DFT results

PBEsol predicts that InAlTe3 [P63/mmc] has an elastic constant C11 of 53.51 GPa, an elastic constant C12 of 54.72 GPa, an elastic constant C13 of 26.48 GPa, an elastic constant C33 of 95.40 GPa and an elastic constant C44 of 18.29 GPa.
SCAN predicts that PtHgSeTe [P4/mmm] (remark: doubtful: it includes the strain energy of another functional's geometry) has a ΔHf of -0.04 eV atom⁻¹.
PBEsol gives ZrGeSi2O8 [I-4] (under biaxial strain of +1.5% in the (001) plane) (remark: doubtful) a hole eff. mass (directional harmonic avg.) of 1.234 mₑ.
PBEsol gives BeO [Fm-3m] a calculated minimum direct band gap of 8.557 eV. Experimentally, BeO (wurtzite, P63mc) has a band gap of 10.6 eV.
SCAN gives InI [F-43m] a mean atomic volume of 60.3 Å³ per atom. Experimentally, InI (Cmcm) has a volume of 37.20 Å³/atom (diffraction).
PBEsol predicts that ordered Ge0.125Si0.875 [Cm] (under an applied pressure of 1.5 GPa) has a unit-cell parameter a of 12.73 Å, a lattice parameter b of 3.842 Å, a c-axis lattice parameter of 6.648 Å, a ρ_calc of 2.792 g/cc, an average distance from each atom to its closest neighbor of 2.342 Å and a shortest Si nearest-neighbour distance of 2.332 Å.
PBE predicts that cubic strontium stannate [Pm-3m] has a mean atomic volume of 13.9 Å³ per atom. In the lab, SrSnO3 (Pnma) shows a volume of 13.07 Å³/atom (diffraction).
LDA predicts that Ga3AlN2As2 [Cmm2] (under biaxial strain of +0.5% in the (001) plane) has a calculated band-gap energy of 0.00 eV.
rSCAN gives CrWN2 [P-6m2] (remark: doubtful: it includes the strain energy of another functional's geometry) an energy per atom referenced to the P-62m atomic arrangement of 83.84 meV/atom.
PBEsol gives beta-NaFeO2-type magnesium silicon nitride (+3.6% [001]/[010] shear strain) a calculated minimum direct band gap of 4.448 eV. In the lab, MgSiN2 (Pna21) shows a smallest direct gap of 6.35 eV (film, optical transmittance).
rev-vdW-DF2 predicts that HfSiCSn [P3m1] has a N(E) within ~0.4 eV of EF of 0.529 states/eV per atom.
PBE predicts that Ta2Nb2AsP3 [C2] (-2% uniaxial strain along [100]) (remark: doubtful) has a N(E) within ~0.2 eV of EF of 0.109 states/eV per atom.
GW (G0W0 from PBE) gives Sc2InAlN4 [P2/m] (-1.5% (001) biaxial strain, out-of-plane dimension fixed) a calculated minimum direct band gap of 2.624 eV.
PBE+D3(BJ) gives NbWS3Se [P3m1] (-1% uniaxial strain along [11-20]) a mean transverse strain ε_trans of 0.171 %.
MACE-MPA-0 (machine-learned potential) predicts that ordered Sn0.4375Ge0.125Si0.4375 [P3m1] has a ΔHf of 0.14 eV atom⁻¹.
PBE gives In2GaAl3N6 [P3m1] (under an applied pressure of 5 GPa) (remark: without LO-TO splitting) a maximum zone-center phonon frequency (no LO-TO splitting) of 814 cm^-1.
PET-OMat-S (machine-learned potential) gives Nb2TiVS8 [Cm] a mean atomic volume of 22.2 Å³ per atom.
HSE03 predicts that Sb2RuFeO6 [C2/m] has a net spin moment of 0.60 μB/atom.
SevenNet-l3i5 (machine-learned potential) predicts that CuGeO2 [Cmc21] has a ΔHf of -0.74 eV atom⁻¹.
HSE06@PBE gives GaAl3AsSb3 [Cm] a calculated band-gap energy of 1.05 eV.
LDA gives Sb2STe2 [R3m] a calculated minimum direct band gap of 0.484 eV.
LDA gives B11 ZrAg [P4/nmm] (-1.5% biaxial strain in the (100) plane) a N(E) within ~0.2 eV of EF of 0.561 states/eV per atom, an average vF of 4.939 10⁵ m/s, a strain energy per atom of 3.971 meV/atom and a mean biaxial stress (tension positive) of -2.244 GPa.
PBE predicts that a two-dimensional (2D) nanosheet of InTe (indium monotelluride) has a unit-cell parameter a of 4.375 Å, an average distance from each atom to its closest neighbor of 2.851 Å, a thickness t measured between outermost atomic centres of 5.600 Å, a shortest Te nearest-neighbour distance of 2.883 Å and a maximum distance from Te to its first-shell neighbors of 2.883 Å.
PET-OMat-S (machine-learned potential) gives hexagonal InGaO3 (under biaxial strain of -4.5% in the (11-20) plane) a strain energy per atom of 36.16 meV/atom and a mean biaxial stress (tension positive) of -10.44 GPa.